DFT results

We ran HSE06@PBE on cubic GaP(1 1 0) surface (film 11.5 angstroms in thickness) and found that its calculated minimum direct energy gap is 2.474 eV. As measured, bulk GaP (zincblende, F-43m) has a smallest direct gap of 2.78 eV (300 K, at zone centre).
When antifluorite Na2Te(1 1 0) surface (film 12.9 angstroms in thickness) is calculated with HSE06@PBE, the calculated minimum direct energy gap is 2.776 eV.
We ran HSEsol on β-Sn3N4(0001) surface [P6_3/m, hexagonal] (film 6.9 angstroms in thickness) and found that its calculated minimum direct energy gap is 1.156 eV. Measurements on bulk Sn3N4 (γ, spinel, Fd-3m) find a band gap of 1.55 eV.
When H5As3O10 [P-1, triclinic] is calculated with HSE06@PBE, the calculated minimum direct energy gap is 5.106 eV.
We ran RPBE on the (1 0 0) facet of hafnium oxide (HfO2) [Pca2_1, orthorhombic] (film 7.8 angstroms in thickness) and found that its calculated minimum direct energy gap is 4.169 eV. Experiment gives bulk HfO2 (monoclinic, P21/c) a smallest direct gap of 5.61 eV (powder, 300 K, diffuse reflectance).
When the (110) surface of orthorhombic tridymite (SiO2) [C2221] (4.4 Å film) is calculated with HSE06@PBE, the calculated minimum direct energy gap is 7.369 eV. When bulk SiO2 (P42/mnm) is measured, the optical gap is 8.75 eV (single crystal, 290 K, optical absorption threshold).
When Ti2N2O(0 1 0) surface [Cc, monoclinic] (film 5.1 angstroms in thickness) is calculated with PBEsol, the calculated minimum direct energy gap is 1.752 eV.
We ran LDA on an isolated sheet of MoSeTe [P3m1, trigonal] (number of layers: 2) and found that its calculated minimum direct energy gap is 1.321 eV.
When the (11-20) facet of indium yttrium aluminum nitride (InYAl2N4) [P3m1, trigonal] (film 5.1 angstroms in thickness) is calculated with PBEsol, the calculated minimum direct energy gap is 0.827 eV.
When tetragonal gamma-LiAlO2 is calculated with HSE06@PBE, the calculated minimum direct energy gap is 6.441 eV.
When ZnHgSSe(11-20) surface [P3m1, trigonal] (film 8.3 angstroms in thickness) is calculated with HSE06, the calculated minimum direct energy gap is 2.239 eV.
We ran HSE06+D3(BJ) on an isolated sheet of Sb2Se3 [Pnma, orthorhombic] (1L) and found that its calculated minimum direct energy gap is 1.386 eV. Measurements on bulk Sb2Se3 (Pnma) find a smallest direct gap of 1.22 eV.
When the (110) surface of chalcopyrite CuAlS2 [I-42d] (7.5 Å film) is calculated with PBE+D3, the calculated minimum direct energy gap is 1.881 eV. In the lab, bulk CuAlS2 (chalcopyrite, I-42d) shows a band gap of 3.5 eV (direct).
We ran PBEsol on zinc-blende AlAs(1 1 0) surface (film 6.1 angstroms in thickness) and found that its calculated minimum direct energy gap is 0.497 eV. As measured, bulk AlAs (F-43m) has a smallest direct gap of 3.02 eV (300 K).
We ran PBE+D3(BJ) on a sheet of Hf4Se3S5 [Cm] (2 layers) and found that its calculated minimum direct energy gap is 0.637 eV.
When the (1 0 0) facet of gallium aluminum phosphide (Ga2AlP3) [I-4m2, tetragonal] (film 5.8 angstroms in thickness) is calculated with PBEsol, the calculated minimum direct energy gap is 0.632 eV.